Computed values

* BaFeTeO6 [P312]: r²SCAN unit-cell parameter a 5.094 angstrom, length of lattice vector c 5.796 angstrom, crystallographic density Dx 5.312 g/cc, average distance from each atom to its closest neighbor 1.984 angstrom
* Sr4N2BrI [R-3m]: r²SCAN unit-cell parameter a 3.980 angstrom, length of lattice vector c 45.26 angstrom, crystallographic density Dx 4.697 g/cc, average distance from each atom to its closest neighbor 2.829 angstrom
* Pb4GaTaO8 [Cmmm], at 4 GPa: r²SCAN unit-cell parameter a 5.522 angstrom, b lattice parameter 12.85 angstrom, length of lattice vector c 5.517 angstrom, crystallographic density Dx 10.24 g/cc, average distance from each atom to its closest neighbor 2.114 angstrom, shortest bond length from Pb to its first coordination sphere 2.389 angstrom
* CrIr3 [P63/mmc], +0.75% uniaxial strain along [0001]: PBEsol unit-cell parameter a 5.370 angstrom, length of lattice vector c 4.299 angstrom, crystallographic density Dx 19.45 g/cc, average distance from each atom to its closest neighbor 2.639 angstrom, shortest bond length from Cr to its first coordination sphere 2.639 angstrom, maximum distance from Cr to its first-shell neighbors 2.685 angstrom
* BaAl2ZrO6 [R32], at 6 GPa: r²SCAN unit-cell parameter a 5.295 angstrom, length of lattice vector c 12.97 angstrom, crystallographic density Dx 5.989 g/cc, average distance from each atom to its closest neighbor 1.977 angstrom, shortest bond length from Al to its first coordination sphere 1.853 angstrom, maximum distance from Al to its first-shell neighbors 1.984 angstrom
* CaTcF6 [P312]: PBEsol unit-cell parameter a 5.215 angstrom, length of lattice vector c 5.002 angstrom, crystallographic density Dx 3.551 g/cc, average distance from each atom to its closest neighbor 1.973 angstrom, shortest distance between technetium and a neighbouring atom 1.932 angstrom
* ordered Cd0.8Hg0.2O [C2/m], +2.4% biaxial strain in the (001) plane: r²SCAN unit-cell parameter a 11.43 angstrom, b lattice parameter 3.443 angstrom, length of lattice vector c 8.173 angstrom, crystallographic density Dx 8.828 g/cc, average distance from each atom to its closest neighbor 2.321 angstrom, shortest bond length from Hg to its first coordination sphere 2.337 angstrom
* Cd2Hg3Se2TeS2 [Pm]: r²SCAN unit-cell parameter a 7.538 angstrom, b lattice parameter 4.346 angstrom, length of lattice vector c 17.93 angstrom, crystallographic density Dx 6.716 g/cc, average distance from each atom to its closest neighbor 2.616 angstrom, cell angle beta (conventional cell) 97.96 deg
* Pb4Sb6S13 [P1], at 0.5 GPa: r2SCAN+rVV10 unit-cell parameter a 4.001 angstrom, b lattice parameter 16.38 angstrom, length of lattice vector c 17.36 angstrom, crystallographic density Dx 5.831 g/cc, average distance from each atom to its closest neighbor 2.560 angstrom, shortest bond length from Sb to its first coordination sphere 2.425 angstrom; vs lab value: Pb4Sb6S13 (triclinic, P-1) at ambient pressure: density 5.7 g/cm³ (synthetic, hydrothermal, X-ray density)
* FeNi9Cu2 [P4/mmm]: r²SCAN unit-cell parameter a 3.512 angstrom, length of lattice vector c 10.47 angstrom, crystallographic density Dx 9.140 g/cc, average distance from each atom to its closest neighbor 2.471 angstrom
* ordered In0.5Ga0.25Al0.25P [R3m], -1.6% biaxial strain in the (0001) plane: r²SCAN unit-cell parameter a 3.949 angstrom, length of lattice vector c 39.87 angstrom, crystallographic density Dx 4.165 g/cc, average distance from each atom to its closest neighbor 2.413 angstrom, shortest bond length from Al to its first coordination sphere 2.351 angstrom, maximum distance from Al to its first-shell neighbors 2.399 angstrom
* C6H2Br2N2O [P212121], at 1 GPa: r2SCAN+D3(BJ) unit-cell parameter a 3.939 angstrom, b lattice parameter 6.435 angstrom, length of lattice vector c 26.79 angstrom, crystallographic density Dx 2.719 g/cc, average distance from each atom to its closest neighbor 1.340 angstrom, shortest bond length from N to its first coordination sphere 1.316 angstrom; vs lab value: C6H2Br2N2O (P212121): a = 4.098, b = 6.553, c = 26.857 Å (200 K, diffraction, on the paper's own axes)
* InAl7As7P [Cm], -3% biaxial strain in the (100) plane: r²SCAN unit-cell parameter a 13.57 angstrom, b lattice parameter 3.908 angstrom, length of lattice vector c 13.54 angstrom, crystallographic density Dx 4.027 g/cc, average distance from each atom to its closest neighbor 2.405 angstrom, shortest bond length from P to its first coordination sphere 2.340 angstrom
* Cu5PdNi2 [I4/mmm]: r²SCAN unit-cell parameter a 3.606 angstrom, length of lattice vector c 14.30 angstrom, crystallographic density Dx 9.671 g/cc, average distance from each atom to its closest neighbor 2.493 angstrom
* Mn2C [Pnnm], spins parallel: PBEsol unit-cell parameter a 4.340 angstrom, b lattice parameter 4.609 angstrom, length of lattice vector c 2.783 angstrom, crystallographic density Dx 7.270 g/cc, average distance from each atom to its closest neighbor 1.910 angstrom
* ordered In0.75Ga0.25Sb [I-42m], +1% uniaxial strain along [110]: r²SCAN unit-cell parameter a 6.486 angstrom, length of lattice vector c 25.64 angstrom, crystallographic density Dx 5.550 g/cc, average distance from each atom to its closest neighbor 2.741 angstrom, shortest bond length from Sb to its first coordination sphere 2.682 angstrom, maximum distance from Sb to its first-shell neighbors 2.851 angstrom